Calculated properties

cubic PbSrTi2O6 (lead strontium titanium oxide) (space group Fm-3m)
functional: PBE
V/N: 12.4 Å³ per atom

hexagonal Sm3CoAlS7 (samarium cobalt aluminum sulfide) (space group P63)
functional: PBE
V/N: 21.1 Å³ per atom

orthorhombic Sr2ZrPbO6 (strontium zirconium lead oxide) (space group Amm2)
functional: SevenNet-0 (machine-learned potential)
V/N: 15.4 Å³ per atom

orthorhombic ordered GaAs0.5Sb0.5 (space group Pmm2), (001) biaxial strain, ε = -1%
functional: PBE
V/N: 26.6 Å³ per atom

orthorhombic distrontium cuprate (space group Immm), (001) biaxial strain, ε = -0.8%
functional: PET-OMat-S (machine-learned potential)
V/N: 14.7 Å³ per atom
observed: unstrained Sr2CuO3 (Immm): volume = 14.54 Å³/atom (diffraction)

orthorhombic InHgO (indium mercury oxide) (space group Cmme), at 9 gigapascals
functional: PET-OMat-S (machine-learned potential)
V/N: 18.1 Å³ per atom

orthorhombic CoCu3 intermetallic (space group Cmmm)
functional: PBEsol
V/N: 11.1 Å³ per atom

tetragonal Sr3ZnFe2O6 (strontium zinc iron oxide) (space group P4/mmm)
functional: r²SCAN+rVV10
V/N: 13.5 Å³ per atom

fluorite-type zirconium dihydride
functional: PET-MAD-S 1.6 (machine-learned potential)
V/N: 9.4 Å³ per atom
observed: ZrH2 (I4/mmm): volume = 9.25 Å³/atom (diffraction)

Ba3Ti2SnO9 (space group Pmm2), +0.8% uniaxial strain along [100]
functional: SevenNet-0 (machine-learned potential)
V/N: 13.9 Å³ per atom

CdZnSSe (space group P3m1)
functional: vdW-DF2
V/N: 27.1 Å³ per atom

HfZrO4 (space group Pmmn), at 4.5 GPa
functional: PBEsol
V/N: 10.7 Å³ per atom